InGa5BAs7 (R3m), +3% uniaxial strain along [0001], other dimensions held
functional: HISS
calculated energy band gap: 0.37 eV

YbPdAu4 (F-43m)
functional: optB88-vdW
remark: 4f levels left out
calculated energy band gap: 0.00 eV

pyrite-type MgTe2 (Pa-3)
functional: DFT-HSE06
calculated energy band gap: 1.87 eV

intermetallic Mo3Cu (P2/m), on the lattice of Mo3Ag
functional: r²SCAN+SOC
calculated energy band gap: 0.00 eV

ZnHg4SSe4 (Imm2)
functional: HISS
calculated energy band gap: 0.57 eV

intermetallic AgMg3Zn2 (Amm2)
functional: DFT-HSE06
calculated energy band gap: 0.00 eV

beryllium acetylide (BeC2) (P42/mnm)
functional: rev-vdW-DF2
calculated energy band gap: 1.58 eV

TaW2MoP4 (Pmm2)
functional: DFT-r2SCAN
calculated energy band gap: 0.00 eV

Li3Ag (Cmmm)
functional: DFT-HSE06
calculated energy band gap: 0.00 eV

Cs2K2AgAuSb2 (P-1)
functional: r²SCAN+D3(BJ)-ATM
calculated energy band gap: 1.13 eV

potassium gallium indium oxide (K2GaInO4) (P2/m)
functional: DD-RSH-CAM+SOC
calculated energy band gap: 5.56 eV

lanthanum nickel aluminum germanide (LaNiAl4Ge2) (R-3m), +2% biaxial strain in the (0001) plane
functional: DFT-HSE06
calculated energy band gap: 0.00 eV

MgSc2C2 (P-3m1)
functional: DFT-r2SCAN
calculated energy band gap: 0.00 eV

ZnSiSbAs (I212121)
functional: DFT-HSE06
calculated energy band gap: 1.05 eV

intermetallic Ir2PtNi (I-4m2), -0.75% biaxial strain in the (001) plane
functional: PBEsol+DMFT
calculated energy band gap: 0.00 eV

lead monoxide (PbO) (I4/m), +2.4% shear strain between [100] and [001]
functional: r²SCAN+rVV10
calculated energy band gap: 1.61 eV
observed: unstrained PbO (phase not stated): band gap 2.0 eV (indirect)

MgMnAl (Pmmm)
functional: optB86b-vdW
calculated energy band gap: 0.00 eV

calcium palladium rhodium phosphide (CaPdRhP2) (I-4m2), on the lattice of CaPdNiP2
functional: DFT-HSE06
calculated energy band gap: 0.00 eV

silver aluminum fluoride (Ag2AlF5) (Immm)
functional: CAM-B3LYP
calculated energy band gap: 6.78 eV

ordered Hg0.8Cd0.2S (I-4m2)
functional: mBJ
calculated energy band gap: 0.96 eV

niobium platinum silicide (Nb2PtSi2) (Immm), on the lattice of Nb2NiSi2
functional: MS-PBEl
calculated energy band gap: 0.00 eV

wurtzite AlN (P63mc), +1.5% shear strain between [0001] and [1-100]
functional: DFT-PBEsol
calculated energy band gap: 4.06 eV
observed: unstrained AlN (wurtzite, P63mc): band gap 6.2 eV (298 K)

zirconium tin sulfide (Zr2SnS6) (C2/m)
functional: HSE06+D3(BJ)
calculated energy band gap: 1.22 eV

titanium rhenium tin sulfide (TiReSn2S8) (C2/m), on the lattice of ZrReSn2S8
functional: DFT (LDA)
calculated energy band gap: 0.00 eV

AgGaSTe (I212121)
functional: MS-PBEl
calculated energy band gap: 0.74 eV

L12 NiAu3
functional: HSEsol
calculated energy band gap: 0.00 eV

Cs2KMoBrF5 (I4mm), +3% biaxial strain in the (001) plane, other dimensions held
functional: r²SCAN+D3(BJ)-ATM
calculated energy band gap: 2.72 eV

Cd4MgTe5 (I-4m2)
functional: DFT-r2SCAN
calculated energy band gap: 1.47 eV

AgCNS (Pnnm), +1.5% biaxial strain in the (001) plane
functional: DFT-r2SCAN
calculated energy band gap: 2.70 eV
observed: AgCNS (C2/c): band gap 3.4 eV (powder, nanostructure, diffuse reflectance)

AlSi3C3N (Pm)
functional: M08-HX
calculated energy band gap: 6.02 eV

indium monoselenide (InSe) (Pnnm)
functional: DFT-HSE06
calculated energy band gap: 1.60 eV
observed: InSe (R3m): band gap 1.35 eV (at an unstated temperature, from exciton peaks in transmission)

In3NAsSb (P3m1), +0.5% uniaxial strain along [1-100]
functional: DFT-PBEsol
calculated energy band gap: 0.00 eV